PET-OMAD-S (machine-learned potential) gives In at the Ag position (In_Ag) (4-fold site) in Ba2Ag3GaSn4 (P-4m2, No. 115) (sublattice concentration 1/12) a ΔE_sub of -0.1 eV.

MS-B86bl predicts that Hg at the Cu position (Hg_Cu) (4-fold site) in Cu3InO6 (C2/m, No. 12) (sublattice concentration 1/9) has an electronic DOS in a window of about ±0.4 eV centered on the Fermi energy of 0.252 states/eV per atom, a spin polarization ratio near the Fermi energy of -30.90 %, a total spin magnetic moment of the cell of 10.87 μB and a maximum local spin moment of 0.885 μB.

DFT-r2SCAN predicts that the (100) facet of ordered Ga0.5Al0.5N (Pca2_1, No. 29) (13.6-Å-thick slab) has an IP of 5.8 eV.

DFT-HSE06 predicts that Ba2MnN4 (Fmmm, No. 69) (remark: doubtful) has a magnetic moment of 0.2 Bohr magnetons per atom.

DFT-HSE06 predicts that the (100) facet of KLiZnTe2 (I-4m2, No. 119) (4.3-Å-thick slab) has a computed smallest valence-to-conduction band gap at the same k-point of 2.762 eV.

DFT-PBEsol predicts that Hf2ZrS4Se2 (Cm) (remark: doubtful) has a CBM effective mass of 0.53 m₀.

DFT-r2SCAN gives Ga substituting for Zn in W2Rh9Zn (P4/mmm) (1 in 4) a ΔE_sub of -0.7 eV.

DFT-HSE06 gives Au substituting for Mg in MgO2 (Pa-3) (1 in 16) (remark: doubtful: it includes the strain energy of another functional's geometry) a ΔE_sub of 8.2 eV.

DFT-PBEsol predicts that the (11-20) facet of LuSF (R-3m, No. 166) (7.8-Å-thick slab) has a surface energy γ of 0.8 J m-2.

PBEsol+DMFT gives TiPdAu2 (Pmmn, No. 59) a highest long-lived on-site d-electron moment in the paramagnetic (PM) phase of 0.313 μB, a largest instantaneous d-shell magnetic moment of 1.657 μB and an effective mass enhancement of 1.266.

DFT-HSE06 predicts that Ga substituting for C in C (Fd-3m) (1 in 54) (remark: doubtful) has a total spin magnetic moment of the cell of 0.250 μB and a maximum local spin moment of 0.049 μB.

DFT-PBEsol gives the (110) facet of Ti2FeIn (P4/mmm, No. 123) (4.1-Å-thick slab) a work function Φ of 4.3 eV.

SG4 predicts that S at the Se position (S_Se) in Ni3In2Se2 (R-3m, No. 166) (sublattice concentration 1/8) has a ΔE_sub of -0.3 eV.

DFT-r2SCAN predicts that Ni4Zn3Ge (Fmmm, No. 69) has a computed band gap of 0.0 eV.

DFT-HSE06 gives a (010) film of Cu2SiS3 (about 11 Å thick (on the ordered crystal's own axes)) an IP of 5.3 eV.

PET-OMat-S (machine-learned potential) gives CrSi2 (Fddd, No. 70) a frequency of the lowest Γ-point optical mode (negative values denote imaginary frequencies) of 185.4 cm⁻¹.

DFT-HSE06 gives Si at the In position (Si_In) in chalcopyrite CuInTe2 (sublattice concentration 1/8) a computed widest gap in the density of states around E_F of 0.580 eV and a computed electronic gap between occupied and empty levels of 0.000 eV. Experiment gives undoped CuInTe2 (I-42d) a band gap of 1.06 eV.

DFT-r2SCAN gives Cl substituting for Te in Cd4S3Te (Cm) (1 in 4) a ΔE_sub of -0.1 eV.

DFT-PBEsol predicts that Ni at the Cu position (Ni_Cu) in Y2PdCuAl4 (Amm2, No. 38) (sublattice concentration 1/4) has an electronic DOS in a window of about ±0.4 eV centered on the Fermi energy of 0.380 states/eV per atom.

DFT-r2SCAN predicts that the (010) facet of CsCNSe (Pnma, No. 62) (12.7-Å-thick slab) has an electron affinity χ of 1.1 eV.

DFT-r2SCAN predicts that the (010) surface of FePtCu (Imm2) (9.1 Å film) has a computed band gap of 0.0 eV.

BEEF-vdW predicts that the (101) facet of Ti4NiBi2 (I4/mcm, No. 140) (10.8-Å-thick slab) has an electronic DOS in a window of about ±0.2 eV centered on the Fermi energy of 1.149 states/eV per atom, a spin polarization ratio near the Fermi energy of -0.56 % and a maximum local spin moment of 0.731 μB.

PET-OMAD-S (machine-learned potential) predicts that BaHfWN4 (P21/m) (remark: without LO-TO splitting) has an ω_max(Γ) of 964 cm⁻¹.

DFT-HSE06 predicts that the neutral C vacancy (V_C) (site 4 of 4) in Nb2MoAlC2 (P3m1, No. 156) (48-atom cell, chemical potentials of the pure elements) (remark: doubtful: it includes the strain energy of another functional's geometry) has a ΔE_f of -0.1 eV.

DFT-r2SCAN gives LiBa2PtO6 (Fm-3m, No. 225) an electronic DOS in a window of about ±0.4 eV centered on the Fermi energy of 0.710 states/eV per atom.

r²SCAN+SOC gives the neutral Sn vacancy (V_Sn) (next to 4 Si) in Sn2Si9C (P3m1, No. 156) (36-atom cell, chemical potentials of the pure elements) a ΔE_f of 1.3 eV.

PET-OMat-S (machine-learned potential) gives the (001) facet of MnSbSe2Br (Pnma, No. 62) (12.7-Å-thick slab) (remark: not the ground state) a surface energy γ of 0.2 J m-2.

DFT (LDA) predicts that Pt3AuAs8 (R-3, No. 148) has an electronic DOS in a window of about ±0.4 eV centered on the Fermi energy of 0.299 states/eV per atom.

DFT-HSE06 gives F at the O position (F_O) (next to 1 Cu and 1 Mo) in CuMoO4-III (P-1, No. 2) (sublattice concentration 1/16) (remark: not the ground state) a computed electronic gap between occupied and empty levels of 0.000 eV, a total spin magnetic moment of the cell of 3 μB and a maximum local spin moment of 0.732 μB.

DFT-r2SCAN predicts that Br at the S position (Br_S) in ordered BeS0.5Se0.5 (I-42d, No. 122) (sublattice concentration 1/8) has a lattice parameter along the a axis of 5.048 angstrom, a c of 10.08 angstrom, an average distance from the impurity site to the 4 nearest atoms of 2.430 angstrom and a change in average atomic volume of 1.587 %.

TASK gives a neutral P-on-Hg antisite (P_Hg) in HgP2 (P-3m1, No. 164) (27-atom supercell) an electronic DOS in a window of about ±0.4 eV centered on the Fermi energy of 0.124 states/eV per atom.

HSE12 predicts that SrBiO2Br (P21/m) has a computed band gap of 5.0 eV.